Measurements on NiSi (Pnma) find a Young's modulus of 132 GPa (average in polycrystalline thin film). HSEsol predicts that orthorhombic nickel monosilicide (Pnma) has a G (polycrystalline average) of 98.3 GPa, an aggregate Young's modulus of 253 GPa, a polycrystalline Poisson's ratio ν of 0.286, an elastic stiffness c11 of 318 GPa, an elastic stiffness c12 of 190 GPa and an elastic stiffness c13 of 104 GPa. Experiment gives Gd (P63/mmc) a shear modulus of 21.8 GPa (hexagonal), a Young's modulus of 56.2 GPa (hcp, 293 K), a Poisson's ratio of 0.254 (hcp), a C11 of 66.7 GPa (hcp, single crystal, 298 K), a C12 of 24.99 GPa (hexagonal, single crystal, 298 K) and a C13 of 20.73 GPa (single crystal, 300 K). DFT (LDA) gives hcp Gd (P63/mmc) a G (polycrystalline average) of 24.8 GPa, an aggregate Young's modulus of 62.0 GPa, a polycrystalline Poisson's ratio ν of 0.251, an elastic stiffness c11 of 79.4 GPa, an elastic stiffness c12 of 28.8 GPa and an elastic stiffness c13 of 18.9 GPa. PBE0 gives FeV2O4 (Fd-3m) a G (polycrystalline average) of 59.6 GPa, an aggregate Young's modulus of 161 GPa and a polycrystalline Poisson's ratio ν of 0.353. In experiments on Fe2SiO4 (Pnma), the shear modulus is 50.9 GPa (ultrasonic resonance), the Young's modulus is 141 GPa (296 K, from the bulk modulus and Poisson's ratio measured by Chung) and the Poisson's ratio is 0.332 (295 K, Voigt-Reuss-Hill average of measured elastic constants). DFT (r2SCAN) gives fayalite (iron orthosilicate) a G (polycrystalline average) of 47.4 GPa, an aggregate Young's modulus of 128 GPa, a polycrystalline Poisson's ratio ν of 0.348, an elastic stiffness c11 of 164 GPa, an elastic stiffness c12 of 95.9 GPa and an elastic stiffness c13 of 106 GPa.